Computed values

Q: What does rev-vdW-DF2 give for CdSn3O4 [P4mm] (using the MgSn3O4 cell parameters) (remark: doubtful: the gap is so narrow that the bands may be inverted)?
A: The electron effective mass is 0.85 electron masses.

Q: What does PBE+D3(BJ) give for PtSn2S6 [P-3m1]?
A: The electron effective mass is 0.41 electron masses.

Q: What does optB88-vdW give for LaRu2Cd2B [P4/mmm] (+4.5% (001) biaxial strain, out-of-plane dimension fixed)?
A: The density of states within about 0.2 eV of the Fermi level is 0.690 states/eV per atom, the energy relative to the unstrained cell is 61.93 meV/atom and the mean in-plane stress, positive in tension is 10.44 GPa.

Q: What does vdW-DF-cx give for wurtzite InP [P63mc]?
A: The elastic constant C33 is 123.8 GPa and the elastic constant C44 is 24.35 GPa.

Q: What does GGA-PBEsol give for HoRu2Sn2 [I4/mmm]?
A: The volume is 21.1 Å³ per atom.

Task: estimate the rev-vdW-DF2 result for WCrP2Cl2 [P-6m2].
Answer: formation energy -0.04 eV per atom

Q: What does DFT-LDA give for BaCaZr2O6 [Pm]?
A: The electron effective mass is 0.55 electron masses.

Q: What does PET-OMAD-S (machine-learned potential) give for Al5B2P7 [R3m]?
A: The elastic constant C44 is 44.03 GPa, the Poisson's ratio (Hill average) is 0.280, the Vickers hardness (empirical estimate) is 7.379 GPa, the longitudinal speed of sound in a polycrystal is 8.026 km/s, the transverse speed of sound in a polycrystal is 4.439 km/s and the elastic Debye temperature is 563.4 K.

Task: estimate the DFT-LDA result for a sheet of ZrSnSe4 (on the lattice of ZrSnS4).
Answer: mean distance to the nearest neighbour 2.652 Å, height between the outermost atoms 3.297 Å and mean distance from the Se site to its 3 nearest neighbours 2.665 Å

Task: estimate the GGA-PBEsol result for BaSrTi2O6 [I4mm] (ε_biax = +1.2% in the (001) plane).
Answer: energy relative to the unstrained cell 3.346 meV/atom and mean in-plane stress, positive in tension 3.829 GPa

Q: What does GGA-PBEsol give for CaFeSi2O6 [C2/c] (antiferromagnetic order between adjacent (001) planes)?
A: The volume is 11.2 Å³ per atom.
In the lab, CaFeSi2O6 (C2/c) shows a volume of 11.27 Å³/atom (297 K, diffraction).

Task: estimate the PET-MAD-S 1.6 (machine-learned potential) result for ZrN [P63/mmc].
Answer: volume 12.6 Å³ per atom
Experiment gives ZrN (Fm-3m) a volume of 11.99 Å³/atom (diffraction).